With PBEsol, we obtain for PbHg4Se5 (Imm2) a calculated smallest direct gap of 0.675 eV.
With PBEsol, we obtain for Ni2ZrTiO6 (R3) a longitudinal speed of sound in a polycrystal of 7.029 km/s, a transverse speed of sound in a polycrystal of 3.532 km/s and an elastic Debye temperature of 540.2 K.
With MACE-MPA-0 (machine-learned potential), we obtain for Ag2Ga2SeSTe2 (C2) a volume of 27.7 Å³/atom.
With PBEsol, we obtain for InGa3SbAs3 (Amm2) (at 1 GPa) a volume of 25.0 Å³/atom.
Calculations on NiPdAg2O4 (P2/m) with r2SCAN yield a density of 7.365 g/cm³, a mean distance to the nearest neighbour of 1.981 Å, a lattice constant a of 6.121 Å, a lattice constant b of 2.875 Å, a lattice constant c of 6.306 Å and a β of the conventional cell of 115.4 °.
With LDA, we obtain for TiSnTe4 (P3m1) a formation energy of -0.36 eV/atom.
Calculations on Ba2Mg3Al (R-3m) with PBEsol yield a lowest optical phonon at the zone centre (negative if imaginary) of 81.29 cm⁻¹, a resistivity from phonons at 300 K (in the basal plane) of 65.20 μΩ cm, a resistivity from phonons at 300 K (along c) of 50.24 μΩ cm, an electron-phonon coupling constant λ of 0.552 and an electrons' mean free path at 300 K of 3.649 nm.
Calculations on In2Al3P2Sb3 (R3m) (at 0.5 GPa) with mBEEF yield a calculated smallest direct gap of 0.273 eV.
Calculations on SnSi5 (P3m1) (under biaxial strain of -1.5% in the (0001) plane) with PBEsol yield an energy relative to the unstrained cell of 5.574 meV/atom and a mean in-plane stress, positive in tension of -2.728 GPa.
Calculations on MoW3 (Immm) (+1% biaxial strain in the (010) plane) with r2SCAN yield a lattice constant a of 3.195 Å, a lattice constant b of 4.439 Å, a lattice constant c of 9.043 Å, a density of 16.77 g/cm³, a mean distance to the nearest neighbour of 2.735 Å and a shortest distance from Mo to its first shell of neighbours of 2.735 Å.
Calculations on AlB3P4 (R3m) with r²SCAN+SOC yield a volume of 13.7 Å³/atom.
With optB88-vdW, we obtain for Al4AsSb3 (Pmm2) a volume of 28.3 Å³/atom.
Calculations on BaSrCu2As2 (P-3m1) with r²SCAN+SOC yield a formation energy of -0.93 eV/atom.
Calculations on Fe4GaAlSn2 (Pmmm) with MACE-MPA-0 (machine-learned potential) (remark: doubtful: it relaxed to a cell whose proportions differ from the given one's by over 8%) yield a formation energy of 0.09 eV/atom.
Calculations on Sc2TiN3 (I4/mmm) with SevenNet-l3i5 (machine-learned potential) (remark: without LO-TO splitting) yield a highest zone-center phonon of 593 cm-1.
With PET-OMAD-S (machine-learned potential), we obtain for MgSe (Cmc21) a bulk modulus of 49 GPa. In the lab, MgSe (Fm-3m) shows a bulk modulus of 62.8 GPa (powder, energy-dispersive X-ray diffraction under pressure).